DFT results

LDA predicts that a sheet of CuO has a DOS near E_F (about ±0.2 eV) of 0.453 states/eV per atom. r2SCAN+rVV10 gives orthorhombic BeZn₂ (Amm2) (+1% biaxial strain in the (100) plane) a DOS near E_F (about ±0.2 eV) of 0.191 states/eV per atom. PBE+D3(BJ) predicts that ScSbSe2Te (R3m) has a directional harmonic mean hole mass ⟨1/m_h*⟩⁻¹ of 0.563 mₑ. PET-OMat-S (machine-learned potential) gives Fe3Co2Pd (P4/mmm) a heat of formation of -0.03 eV/atom. MACE-MPA-0 (machine-learned potential) gives hexagonal ordered CuTe₀.₅Se₀.₅ (P-6m2) (remark: doubtful: it relaxed to a cell whose proportions differ from the given one's by over 8%) a bulk elastic modulus of 75 GPa. PBE gives rhombohedral ordered In₀.₅Ga₀.₅AlO₃ (R3) (-3.6% biaxial strain in the (10-10) plane) (remark: doubtful) a directional harmonic mean hole mass ⟨1/m_h*⟩⁻¹ of 1.565 mₑ. PBEsol predicts that cubic SrCo₂ (Fd-3m) has a net magnetic moment μ of 0.81 μ_B/atom. PBEsol gives AgO (P42/mmc) (+1.5% biaxial strain in the (001) plane) an a-axis lattice constant of 3.275 Å, a c lattice constant of 5.394 Å, a crystallographic density D_x of 7.111 g/cm^3, a mean nearest-neighbour distance of 2.121 Å, a smallest first-neighbour distance of silver of 2.121 Å and a longest Ag–X distance (X = first-shell neighbor) of 2.121 Å. Measurements on unstrained AgO (P21/c) find a density of 7.483 g/cm³ (298 K). PBE predicts that cubic Ta₄Co₇P₆ (Im-3m) has an average volume per atom of 12.3 Å3/atom. PBE gives C49 TiSi₂ (-2% uniaxial strain along [010]) a longest Ti–X distance (X = first-shell neighbor) of 2.796 Å and an avg. transverse strain ε_T of 0.333 %. PET-OMat-S (machine-learned potential) predicts that trigonal ZnS (P3m1) (+1.6% uniaxial strain along [1-100]) has an average volume per atom of 20.4 Å3/atom. In the lab, unstrained ZnS (10-layer polytype, P63mc) shows a volume of 19.76 Å³/atom (diffraction). HSE06@PBE gives monoclinic ordered GeS₀.₅Se₁.₅ (C2) (-0.8% uniaxial strain along [001]) a calculated band-gap energy of 2.59 eV. PET-OMat-S (machine-learned potential) gives orthorhombic Na₅LiSe₆ (Amm2) (remark: doubtful) a lowest ω_opt(Γ) (< 0 if imaginary) of -41.27 cm⁻¹. PET-OMat-S (machine-learned potential) gives orthorhombic LiLa₄AuO₈ (Cmmm) (+1.5% uniaxial strain along [001]) an average volume per atom of 15.1 Å3/atom. Experiment gives unstrained LiLa4AuO8 (Cmmm) a volume of 14.80 Å³/atom (diffraction). PBE predicts that monoclinic ScBN₂ (Cm) has a B-site bond length averaged over the 4 nearest neighbours of 2.066 Å. LDA predicts that orthorhombic GaAl₂P₂As (Imm2) has an average volume per atom of 20.8 Å3/atom. PBEsol predicts that ScAlN2 (P4/mmm) (+0.8% biaxial strain in the (110) plane) (remark: without LO-TO splitting) has a highest optical phonon frequency at Γ of 613 cm⁻¹. SCAN gives rhombohedral BiSe₃ (R3m) a calculated band-gap energy of 0.00 eV. rev-vdW-DF2 gives TaMoSe3Te (P3m1) (-1% uniaxial strain along [1-100]) an average volume per atom of 22.4 Å3/atom. mBJ gives HfSnO4 (P2/c) (remark: doubtful) a directional harmonic mean hole mass ⟨1/m_h*⟩⁻¹ of 4.410 mₑ. PBE gives a freestanding sheet of Sn₃S₄Se₂ a calculated E_g^dir of 1.024 eV. PBE predicts that La2Ni5Cu5 (Amm2) (-4.5% biaxial strain in the (001) plane) has a DOS near E_F (about ±0.4 eV) of 0.521 states/eV per atom, an E(ε) − E(0) of 37.85 meV atom⁻¹ and a mean in-plane stress σ_∥ (positive = tensile) of -9.222 GPa. r²SCAN gives rhombohedral ordered Cd₀.₅Zn₀.₅SnO₃ (R3) an average volume per atom of 12.1 Å3/atom. LDA predicts that fcc Cu has a bulk elastic modulus of 187 GPa. When Cu (Fm-3m) is measured, the bulk modulus is 137 GPa (fcc, 298 K).